Q: What does DD-RSH-CAM give for ZnSiSb2 in I-42d (+1% biaxial strain in the (100) plane, other dimensions held)?
A: The computed smallest direct gap is 1.074 eV.

Q: What does DD-RSH-CAM+SOC give for monoclinic Y2InCu3O6 in C2/m?
A: The computed smallest direct gap is 4.093 eV.

Q: What does PBE0 give for SrIn2O4 in Pnma (+0.8% biaxial strain in the (001) plane)?
A: The computed smallest direct gap is 4.177 eV.
Experimentally, unstrained SrIn2O4 (orthorhombic, Pnma) has a band gap of 3.67 eV (powder, diffuse reflectance).

Q: What does hybrid DFT (HSE06) give for rhombohedral InGa2B2Sb5 in R3m (remark: doubtful)?
A: The computed smallest direct gap is 0.281 eV.

Q: What does PBE0 give for Cd3ZnS3Te in P3m1 (+3% biaxial strain in the (0001) plane, other dimensions held)?
A: The computed smallest direct gap is 1.306 eV.

Q: What does DFT (PBEsol) give for tetragonal ordered Cd0.8Mg0.2Se in I-4m2?
A: The computed smallest direct gap is 0.811 eV.

Task: estimate the DD-RSH-CAM result for tetragonal AlN in P42/mnm (+1.5% uniaxial strain along [110]).
Answer: computed smallest direct gap 5.971 eV
In experiments on AlN (F-43m), the smallest direct gap is 5.93 eV (film, spectroscopic ellipsometry).

Task: estimate the hybrid DFT (HSE06) result for monoclinic Ag2Al2Se3Te in C2 (-3% biaxial strain in the (001) plane).
Answer: computed smallest direct gap 2.291 eV

Q: What does LDA+SOC give for rhombohedral TaS2H in R3m?
A: The computed smallest direct gap is 1.923 eV.

Task: estimate the HISS result for YGaSe2 in Pm (on the lattice of LaGaSe2).
Answer: computed smallest direct gap 1.478 eV

Task: estimate the MN12-L result for monoclinic ordered Hf0.5Zr0.5S2 in C2/m.
Answer: computed smallest direct gap 1.627 eV

Q: What does GW (G₀W₀@PBE) give for BaScF5 in P4/mmm (on the lattice of BaYF5)?
A: The computed smallest direct gap is 8.294 eV.

Q: What does r2SCAN+D3(BJ)-ATM+SOC give for trigonal ordered ZnS0.8Te0.2 in P3m1 (-2% uniaxial strain along [1-100])?
A: The computed smallest direct gap is 0.293 eV.

Task: estimate the HSE03 result for SbTeCl in C2/m.
Answer: computed smallest direct gap 1.466 eV

Q: What does hybrid DFT (HSE06) give for chalcopyrite CdGeAs2 in I-42d (+1.5% uniaxial strain along [110])?
A: The computed smallest direct gap is 0.392 eV, the energy relative to the unstrained cell is 1.612 meV/atom and the uniaxial stress, positive in tension is 1.368 GPa.
In the lab, unstrained CdGeAs2 (I-42d) shows a band gap of 0.53 eV (0 K).

Q: What does r2SCANh give for hexagonal K2NaBi in P63/mmc?
A: The computed smallest direct gap is 0.684 eV.

Q: What does evGW0@r2SCAN give for rhombohedral CdPbTe2 in R3m?
A: The computed smallest direct gap is 1.612 eV.

Q: What does hybrid DFT (HSE06) give for orthorhombic CaAu2GeS4 in I222 (on the lattice of CaAg2GeS4)?
A: The computed smallest direct gap is 1.230 eV.

Q: What does MS2 give for half-Heusler ScAuSn in F-43m (remark: doubtful: the gap is so narrow that the bands may be crossed or inverted)?
A: The computed smallest direct gap is 1.445 eV.

Task: estimate the hybrid DFT (HSE06) result for monoclinic InGaAl2Sb2As2 in Cm.
Answer: computed smallest direct gap 0.905 eV

Q: What does hybrid DFT (HSE06) give for tetragonal BeCd4Se5 in I-4?
A: The computed smallest direct gap is 1.931 eV.

Task: estimate the DFT-LDA result for rhombohedral Ge2S3 in R-3.
Answer: computed smallest direct gap 0.425 eV

Task: estimate the DD-r2SCANH result for monoclinic SrV2O6 in C2/m (at 2 GPa).
Answer: computed smallest direct gap 4.747 eV

Q: What does HISS give for CdZn4S3Te2 in R3m (-0.75% biaxial strain in the (11-20) plane)?
A: The computed smallest direct gap is 1.675 eV, the energy relative to the unstrained cell is 0.967 meV/atom and the mean in-plane stress, positive in tension is -0.860 GPa.

Q: What does hybrid DFT (HSE06) give for Pb3Nb2O8 in R-3m?
A: The computed smallest direct gap is 4.368 eV.

Q: What does DD-RSH-CAM give for 4H-SnS2 in P63mc (at 6 GPa)?
A: The computed smallest direct gap is 2.305 eV.
As measured, SnS2 (CdI2 type (C6), P-3m1) at ambient pressure has a smallest direct gap of 2.88 eV (direct transition, optical absorption).

Q: What does DD-PBE0 give for rhombohedral CsVCl6 in R-3?
A: The computed smallest direct gap is 2.631 eV.

Task: estimate the r2SCAN+D3(BJ)-ATM result for LN-type ZnTiO3 (-4.5% uniaxial strain along [0001], other dimensions held).
Answer: computed smallest direct gap 3.348 eV
When unstrained ZnTiO3 (R-3) is measured, the band gap is 3.06 eV.

Task: estimate the evGW0@r2SCAN result for GaAl4As4Sb in Imm2.
Answer: computed smallest direct gap 1.967 eV

Q: What does HSE12s give for orthorhombic In3BP4 in Pmm2 (on the lattice of Ga3BP4)?
A: The computed smallest direct gap is 0.742 eV.

Q: What does DD-RSH-CAM give for orthorhombic MgCdZn4S6 in Pmm2?
A: The computed smallest direct gap is 3.768 eV.

Task: estimate the BEEF-vdW result for rhombohedral Cd5Zn3Se4Te4 in R3m (remark: doubtful: the gap is so narrow that the bands may be crossed or inverted).
Answer: computed smallest direct gap 0.080 eV